Computed values

HSE06 gives NaGe₃P₃ in Pmc2₁ a theoretical energy band gap of 1.79 eV. Experiment gives it an optical gap of 2.06 eV (at an unstated temperature, by diffuse reflectance).
HSE06 gives scandium zirconium oxide (Sc₂ZrO₅) in Pnma a theoretical energy band gap of 4.93 eV.
HSE06 predicts that CsRbSe in P4/nmm has a theoretical energy band gap of 2.78 eV.
r²SCAN predicts that Bi₄RhGe₅O₁₈ in P1 has a theoretical energy band gap of 1.09 eV.
HSE06 predicts that bixbyite Y₂O₃ has a theoretical energy band gap of 5.68 eV. Experiment gives Y2O3 (Ia-3) a band gap of 5.6 eV (approximate value).
HSE06 gives zinc gold aluminum fluoride (ZnAu₂AlF₇) in Imma a theoretical energy band gap of 1.54 eV.
DD-r²SCANH with spin-orbit coupling gives strontium yttrium tantalum oxide (Sr₂YTaO₆) in P2₁/c a theoretical energy band gap of 6.54 eV. In experiments on it, the optical gap is 4.7 eV (at room temperature, from the onset of optical absorption).
DD-r²SCANH with spin-orbit coupling gives melilite-type La₂Be₂GeO₇ a theoretical energy band gap of 7.25 eV.
HSE06 gives lanthanum magnesium titanium oxide (La₁₀MgTi₇O₃₀) in P3 a theoretical energy band gap of 3.73 eV.
G0W0 with spin-orbit coupling predicts that LiCaBi in Pnma has a theoretical energy band gap of 1.01 eV.
HSE06 predicts that Rb2TeSe4 in C2/m has a theoretical energy band gap of 1.67 eV.
HSE06 predicts that BaGa₂B₂O₇ in Cmcm has a theoretical energy band gap of 6.04 eV.
r²SCAN gives Ra3La4O9 in Cc a theoretical energy band gap of 4.12 eV.
HSE06 predicts that HoAsSe in Pnma (remark: 4f levels left out) has a theoretical energy band gap of 0.00 eV.
HSE06 gives Cs₃OCl in Pnma a theoretical energy band gap of 2.89 eV.
GW (G0W0 from r²SCAN) predicts that zinc telluride (ZnTe) (start: r²SCAN) has a theoretical energy band gap of 2.65 eV. Experiment gives it a band gap of 2.2 eV (cubic, 298 K).
r²SCAN predicts that copper zirconium oxide (CuZr₇O₁₆) in P1 has a theoretical energy band gap of 0.79 eV.
DD-RSH-CAM with spin-orbit coupling gives indium gallium aluminum phosphide (In₃GaAl₈P₁₂) in P1 a theoretical energy band gap of 2.44 eV.
HSE06 gives Li₂B₂Se₅ in Cmcm a theoretical energy band gap of 2.76 eV.
HSE06 predicts that Lu2MgS4 in Fd-3m has a theoretical energy band gap of 2.88 eV.
B3LYP gives Zn₁₆O₁₅S in Cm a theoretical energy band gap of 2.67 eV.
r²SCANh gives Cu₁₆GaB₁₅Se₃₂ in I-4 a theoretical energy band gap of 2.34 eV.
HSE06 predicts that strontium manganese oxide (SrMn₄O₈) in I4/m has a theoretical energy band gap of 0.00 eV.
r²SCAN+rVV10 predicts that Sc₂GeTe₄ in C2/m has a theoretical energy band gap of 0.46 eV.
DD-r²SCANH with spin-orbit coupling gives Ba₅Sb₂O₂ in Ima2 a theoretical energy band gap of 1.83 eV.
HSE06 predicts that ordered Ba₂Sn₀.₅Si₀.₅S₄ in Pmc2₁ has a theoretical energy band gap of 3.27 eV.
r²SCAN+rVV10 predicts that InSi₃Bi in P2₁/m has a theoretical energy band gap of 0.00 eV.
HSE06 predicts that Au₂SnTeS₂ in Imm2 has a theoretical energy band gap of 0.95 eV.
GW (G0W0 from HSE06) gives AgIn₃Sb₂Te₂ in P-4m2 (start: HSE06) a theoretical energy band gap of 0.52 eV.
r²SCAN predicts that Ni2ZnGe2 in P-3m1 has a theoretical energy band gap of 0.00 eV.
HSE06 predicts that TlHPO₃ in P2₁/c has a theoretical energy band gap of 4.51 eV.
HSE06 gives LiMgPdSn-type TiFeCoAl a theoretical energy band gap of 1.45 eV.